{"compound": "hexagonal NbAu2", "space_group": "P6/mmm, no. 191", "method": "r2SCAN", "enthalpy of formation [eV atom⁻¹]": -0.17}
{"compound": "scacchite (MnCl2)", "method": "PBE+D3", "remark": "D3 may have made this false", "enthalpy of formation [eV atom⁻¹]": -1.24, "lab value": "formation enthalpy -481.3 kJ/mol (scacchite, 298.15 K)"}
{"compound": "Ba4Ag3Ge20", "space_group": "Pm-3n", "method": "revTPSS", "enthalpy of formation [eV atom⁻¹]": -0.31}
{"compound": "spinel ZnGa2O4", "space_group": "Fd-3m, no. 227", "method": "HSE06", "enthalpy of formation [eV atom⁻¹]": -1.87}
{"compound": "3R-ZrCl2", "space_group": "R3m, no. 160", "method": "MS2", "enthalpy of formation [eV atom⁻¹]": -1.82, "lab value": "ZrCl2 (phase not stated): formation enthalpy -502 kJ/mol (298.15 K)"}
{"compound": "Cs2HgSe2", "space_group": "Pbam", "method": "HSE06, corrected for spin-orbit coupling", "enthalpy of formation [eV atom⁻¹]": -1.01}
{"compound": "CuAu-type NbIr", "method": "optB88-vdW", "enthalpy of formation [eV atom⁻¹]": -0.56}
{"compound": "Ba4B11O20F", "space_group": "Cmc21", "method": "r2SCANh", "enthalpy of formation [eV atom⁻¹]": -2.93}
{"compound": "stibnite Sb2S3", "space_group": "Pnma, no. 62", "method": "r2SCAN, corrected for spin-orbit coupling", "enthalpy of formation [eV atom⁻¹]": -0.29, "lab value": "formation enthalpy -36 kcal/mol (298 K)"}
{"compound": "monoclinic TlAsSe2", "space_group": "P21/c, no. 14", "method": "HSE06+D3", "enthalpy of formation [eV atom⁻¹]": -0.25}
{"compound": "monoclinic Pr2Te4O11", "space_group": "C2/c, no. 15", "method": "rev-vdW-DF2", "enthalpy of formation [eV atom⁻¹]": -1.93}
{"compound": "cubic FeGe", "method": "optB88-vdW", "enthalpy of formation [eV atom⁻¹]": -0.04}
{"compound": "trigonal FeBr2", "space_group": "P-3m1, no. 164", "method": "HSEsol", "enthalpy of formation [eV atom⁻¹]": -0.97, "lab value": "formation enthalpy -249.8 kJ/mol (298 K)"}
{"compound": "rhombohedral LuFe2O4", "space_group": "R-3m, no. 166", "method": "r2SCAN+D3", "remark": "D3 may have made this false", "enthalpy of formation [eV atom⁻¹]": -2.37}
{"compound": "Heusler Ru2MnGa", "method": "MACE-MPA-0 (a learned potential that was trained on PBE), at its own relaxed structure and not DFT's", "enthalpy of formation [eV atom⁻¹]": -0.25}
{"compound": "trigonal Mn4Nb2O9", "space_group": "P-3c1, no. 165", "method": "PBE", "enthalpy of formation [eV atom⁻¹]": -1.98}
{"compound": "orthorhombic CsLiSO4", "space_group": "Pnma, no. 62", "method": "r2SCAN", "enthalpy of formation [eV atom⁻¹]": -2.06}
{"compound": "AlB2-type ScB2", "method": "B3LYP", "enthalpy of formation [eV atom⁻¹]": -0.86, "lab value": "formation enthalpy -63.3 kcal/mol, or -0.915 eV/atom (298 K)"}
{"compound": "cubic CeN", "space_group": "Fm-3m, no. 225", "method": "PBEsol", "enthalpy of formation [eV atom⁻¹]": -1.56, "lab value": "formation enthalpy -326.6 kJ/mol (298 K)"}
{"compound": "C15 ScAl2", "method": "RPBE", "enthalpy of formation [eV atom⁻¹]": -0.47, "lab value": "formation enthalpy -141.6 kJ/mol (reaction calorimetry)"}
{"compound": "orthorhombic Sr(OH)2", "space_group": "Pnma, no. 62", "method": "r2SCAN", "enthalpy of formation [eV atom⁻¹]": -1.97, "lab value": "formation enthalpy -959.4 kJ/mol, or -1.989 eV/atom (298 K)"}
{"compound": "ZnSc2S4", "space_group": "Fd-3m", "method": "HSE06", "enthalpy of formation [eV atom⁻¹]": -1.81}
{"compound": "C15 NdIr2", "method": "PBE+D3", "enthalpy of formation [eV atom⁻¹]": -0.68, "lab value": "formation enthalpy -202.8 kJ/mol (powder, direct synthesis calorimetry)"}
{"compound": "rock salt NaI", "method": "AM05", "enthalpy of formation [eV atom⁻¹]": -1.24, "lab value": "formation enthalpy -287.9 kJ/mol (rock salt (B1), 298 K)"}